DFT results

1. monoclinic CrCl₃: r2SCAN+rVV10 spin magnetic moment μ_S on the chromium atom 2.70 Bohr magnetons; vs measured: CrCl3 (vacancy-ordered CdCl2 type): ordered moment = 3 μB (for Cr)
2. A15 Cr₃Ga: BEEF-vdW spin magnetic moment μ_S on the chromium atom 0.00 Bohr magnetons
3. Cr₃B₄ (chromium boride) (Immm): r2SCAN+D3 spin magnetic moment μ_S on the chromium atom 1.51 Bohr magnetons
4. rhombohedral CrBr₃: optB88-vdW spin magnetic moment μ_S on the chromium atom 2.81 Bohr magnetons; vs measured: ordered moment = 2.83 μB (rhombohedral BiI3 type, for Cr, polarized neutron diffraction)
5. Cr₅Ge₃ (chromium germanide) (I4/mcm): BEEF-vdW spin magnetic moment μ_S on the chromium atom 2.09 Bohr magnetons
6. orthorhombic Cr₃C₂: SCAN spin magnetic moment μ_S on the chromium atom 1.53 Bohr magnetons, spin magnetic moment μ_S on the carbon atom 0.08 Bohr magnetons
7. spinel CdCr2S4 (Fd-3m): r2SCAN0 spin magnetic moment μ_S on the chromium atom 2.90 Bohr magnetons; vs measured: ordered moment = 3 μB (normal cubic spinel, single crystal, for Cr, 2 K, SQUID magnetometry)
8. clinopyroxene LiCrGe₂O₆ (P2₁/c): optB88-vdW spin magnetic moment μ_S on the chromium atom 2.31 Bohr magnetons; vs measured: ordered moment = 2.33 μB (for Cr)
9. CrF3 (R-3c): AM05 spin magnetic moment μ_S on the chromium atom 2.30 Bohr magnetons; vs measured: ordered moment = 3 μB (rhombohedral VF3 type, for Cr, neutron diffraction)
10. pseudo-hollandite TlCr₅Se₈, r2SCAN-optimized structure: r2SCAN with its own U and V spin magnetic moment μ_S on the chromium atom 3.35 Bohr magnetons
11. CrOCl (Pmmn): revPBE+D3 spin magnetic moment μ_S on the chromium atom 2.36 Bohr magnetons
12. CrF₂ (chromium fluoride) (P2₁/c): r2SCANh spin magnetic moment μ_S on the chromium atom 3.11 Bohr magnetons; vs measured: ordered moment = 3.96 μB (for Cr, 4.2 K)
13. CuCrO₂ (copper chromium oxide) (R3̄m): PBE+D3 spin magnetic moment μ_S on the chromium atom 2.29 Bohr magnetons; vs measured: ordered moment = 2.8 μB (single crystal, for Cr, 5 K, neutron diffraction)
14. zircon-type YCrO₄: SCAN spin magnetic moment μ_S on the chromium atom 0.80 Bohr magnetons
15. CrCl2 (Pnnm): GGA-PBEsol spin magnetic moment μ_S on the chromium atom 3.23 Bohr magnetons; vs measured: ordered moment = 3.86 μB (distorted rutile, for Cr)
16. Ca₃Cr₂Si₃O₁₂ (Ia3̄d): r2SCAN+D3 spin magnetic moment μ_S on the chromium atom 2.43 Bohr magnetons
17. Cr₅B₃ (chromium boride) (I4/mcm): DFT-LDA spin magnetic moment μ_S on the chromium atom 0.00 Bohr magnetons
18. CrSi (P213): SCAN spin magnetic moment μ_S on the chromium atom 1.90 Bohr magnetons
19. spinel CdCr₂O₄ (Fd3̄m): vdW-DF3-opt2 spin magnetic moment μ_S on the chromium atom 2.36 Bohr magnetons
20. AlB2-type CrB₂: revPBE+D3 spin magnetic moment μ_S on the chromium atom 1.09 Bohr magnetons; vs measured: ordered moment = 0.5 μB (hexagonal C32 (AlB2-type), single crystal, for Cr, neutron scattering)
21. Cr₃Ir intermetallic (Pm3̄n): r2SCAN+D3 spin magnetic moment μ_S on the chromium atom 1.95 Bohr magnetons
22. Cr2AlC MAX phase (P63/mmc): DFT-LDA spin magnetic moment μ_S on the chromium atom 0.00 Bohr magnetons, spin magnetic moment μ_S on the carbon atom 0.00 Bohr magnetons
23. spinel CdCr₂Se₄ (Fd3̄m), r2SCAN-optimized structure: PBEsol with its own U and V spin magnetic moment μ_S on the chromium atom 3.34 Bohr magnetons
24. Cr2N (P-31m): r2SCANh spin magnetic moment μ_S on the chromium atom 2.57 Bohr magnetons